Calculated properties

## Mo2W3Ta2 in R-3m
PET-MAD-S 1.6 (machine-learned potential) results
bulk modulus: 200 GPa

## AlTlHg2Cl4 in Cm
DFT-PBEsol results
bulk modulus: 9 GPa

## Al2ZnCo in Cmcm
DFT-PBEsol results
bulk modulus: 118 GPa

## Sn4MgSe5 in I4/m
DFT-PBEsol results
bulk modulus: 53 GPa

## Al2GeTe in I-42d, under 4 GPa pressure
DFT-PBEsol results
bulk modulus: 71 GPa

## GaYO3 in Pm-3m
BEEF-vdW results
bulk modulus: 182 GPa

## MnZnSi in P4/nmm
SevenNet-0 (machine-learned potential) results
remark: not the ground state
bulk modulus: 96 GPa

## ordered Pb3Zn2SeTe0.5S3.5 in Pm
PET-OMat-S (machine-learned potential) results
bulk modulus: 41 GPa

## ZnKRbSe in F-43m
AM05+U results
bulk modulus: 15 GPa

## Cu7Ag in Fm-3m
N12 results
bulk modulus: 130 GPa

## InHfSc in P4/nmm
PET-MAD-S 1.6 (machine-learned potential) results
bulk modulus: 69 GPa

## InNi2PdSb in P3m1
PET-OMat-S (machine-learned potential) results
bulk modulus: 119 GPa

## SnAuAgO2 in C2/c
MACE-MPA-0 (machine-learned potential) results
bulk modulus: 35 GPa

## ScAsTe in P4/nmm
PET-OMAD-S (machine-learned potential) results
bulk modulus: 79 GPa

## ordered Hg0.375Zn0.625S0.75Te0.25 in P3m1
PET-OMAD-S (machine-learned potential) results
bulk modulus: 60 GPa

## GaNiAgSc in F-43m
PET-OMat-S (machine-learned potential) results
bulk modulus: 110 GPa

## CrAs2 in P-6m2
DFT (LDA) results
bulk modulus: 118 GPa

## NaCl-type gallium phosphide
AM05 results
bulk modulus: 100 GPa
experiment: GaP (F-43m): bulk modulus 88.2 GPa (300 K, from measured elastic constants)

## Fe6Mn3PdNi2 in P4/mmm
SevenNet-0 (machine-learned potential) results
bulk modulus: 226 GPa

## Zr2MnIn2S6 in C2/m
MACE-MPA-0 (machine-learned potential) results
bulk modulus: 28 GPa

## GaBiTe2 in R-3m
DFT (LDA) results
bulk modulus: 45 GPa

## CdBi2 in P-3m1
DFT-PBEsol results
bulk modulus: 44 GPa

## Ni6MnZr in P4/mmm
DFT-PBEsol results
bulk modulus: 197 GPa

## Al5Ni2Ta in I4/mmm, under 6 GPa pressure
DFT (r2SCAN) results
bulk modulus: 178 GPa